Computed values

MgTiN2(0 1 0) surface (Pnma); r2SCAN meta-GGA; r²SCAN adsorption energy E_ads of molecularly adsorbed CH4 -0.10 eV
Na3HI2 (Pnma); r2SCAN+rVV10; volume per atom 26.8 A^3/atom
HfTi3Si4 (Pm); r2SCAN meta-GGA; volume per atom 15.3 A^3/atom
Cu2ZnSiTeSe3 (Cm); HSE06 hybrid DFT; calculated E_g^dir 1.34 eV
LiGd2SiB3O10 (P21); an estimate of Ce³⁺'s light (PBEsol ΔSCF and a learned potential's force constants); Ce(III) luminescence Stokes shift (est.) 0.14 eV; predicted full width at half maximum of each of the two Ce³⁺ emission sub-bands at room temperature 167 meV
Bi2CoO3(SO4) (Pbcm); r2SCAN+U+rVV10; volume per atom 13.6 A^3/atom [expt.: volume 13.82 Å³/atom (diffraction)]
Ag2MgSn2Cl8 (P-1); HSE06 with spin-orbit coupling where it matters, at 300 K; hole density-of-states effective mass (HSE06) 2.83 m_e
Nb39O40 (R-3), spin polarization neglected; r2SCAN meta-GGA; volume per atom 12.4 A^3/atom
W27C26O (P-6m2), spin polarization neglected; r2SCAN meta-GGA; volume per atom 10.4 A^3/atom
ThHf2N4 (Pnma), V_N× center, N-rich conditions; r2SCAN meta-GGA; defect formation energy 2.47 eV
NaTaW2N4 (P63/mmc); r2SCAN meta-GGA; calculated band gap E_g 0.00 eV
orthorhombic antiperovskite Ca3PN, start: r²SCAN; G0W0 from r2SCAN; minimum direct G0W0 band gap (r2SCAN starting point) 2.50 eV; direct QP gap minus fundamental QP gap (G_0W_0 from r2SCAN) 0.00 eV
MgIn2N2 (P63/mmc); r2SCAN meta-GGA; theoretical density 6.45 g/cm3; signed distance to the hull of all other phases (positive above) 9 meV/atom; E_coh 3.57 eV atom⁻¹
NaNi9Al10 (P3m1), no spin; r2SCAN meta-GGA; theoretical density 5.14 g/cm3; E_coh 4.49 eV atom⁻¹; electronic DOS g(E_F) 0.429 per eV per atom
Mn23B2C4 (Imm2); r2SCAN meta-GGA (remark: the magnetic order is undecided); largest atomic magnetic moment 3.57 Bohr magnetons; magnetization 0.02 T; magnitude of the spin polarization at the Fermi level 1 %
indium monochloride (I-42m); r2SCAN+rVV10; G 6 GPa; Young's modulus E 16 GPa